First-principles data

formula	space group	case	theory	remark	result	experimental value
Sr2N2Cl	C2/c	(001) in-plane biaxial strain of -1%	r2SCAN	-	lattice constant a 14.51 Å; lattice constant b 4.063 Å; lattice constant c 6.829 Å; density 4.034 g/cm³; mean distance to the nearest neighbour 2.078 Å; shortest distance from N to its first shell of neighbours 1.313 Å	-
CdHgBe5S7	R3m	-	PBEsol	-	lowest optical phonon at the zone centre (negative if imaginary) 25.97 cm⁻¹; mean electronic relative permittivity 6.188; long-wavelength refractive index (mean over directions) 2.488	-
Ag-Ni-Sn compound AgNi4Sn	F-43m	-	TM	-	volume 12.9 Å³ per atom	-
FeHfF6	R-3m	-	PBEsol	-	net magnetic moment 0.50 μB per atom	-
Zn3HgSe2STe	Pm	-	r2SCAN+D4	-	computed band gap 0.67 eV	-
SnCa2GeTe4	P2/m	-	HSE06	-	computed band gap 1.59 eV	-
In2YCsBr3Cl3	P1	-	HSE06	-	shear modulus (Hill average) 2.05 GPa; Young's modulus (Hill average) 5.52 GPa; highest zone-centre vibration of the computed cell 241.1 cm⁻¹; energy of mixing from CsYIn2Cl6 and CsYIn2Br6 in the R3 structure -0.553 meV/atom; Poisson's ratio (Hill average) 0.347; longitudinal speed of sound in a polycrystal 1.628 km/s	-
Lu-Ag-Cu-Zn compound LuAgCuZn3	Amm2	-	r2SCAN+D4	-	density of states within about 0.4 eV of the Fermi level 0.387 states/eV per atom	-
Ag2CrInO4 (silver chromium indium oxide)	C2/m	-	rev-vdW-DF2+U	not the ground state	largest spin moment on one atom 2.976 μB	-
LiZn2AlS4	I-42m	-	vdW-DF-cx	-	hole mass (harmonic mean over directions) 0.702 m_e	-
cobalt phosphosulfide (CoPS)	Pmn21	uniaxial strain ∥ [100]: +2%, transverse dimensions constant	HSE06	-	computed smallest direct gap 2.029 eV; energy relative to the unstrained cell 4.744 meV/atom; uniaxial stress, positive in tension 5.606 GPa	-
Au-Ag-Sn compound AuAg4Sn	C2/m	-	WC	-	computed band gap 0.00 eV	-
Sc-Hf-Zn compound ScHfZn4	P4/mmm	-	HSE06	-	volume 17.1 Å³ per atom	-
orthorhombic BeSiN2	Pna21	-1.6% biaxial strain in the (001) plane	HSE06	-	computed smallest direct gap 6.563 eV	-
LuAuGe	P63mc	-	PBEsol	doubtful	resistivity from phonons at 300 K (in the basal plane) 55.79 μΩ cm; resistivity from phonons at 300 K (along c) 133.1 μΩ cm; electron-phonon coupling constant λ 0.162; electrons' mean free path at 300 K 19.23 nm	resistivity 90 μΩ cm (polycrystal, 300 K)
BaNiBr6	R-3m	-	HSE06	doubtful	computed band gap 0.72 eV	-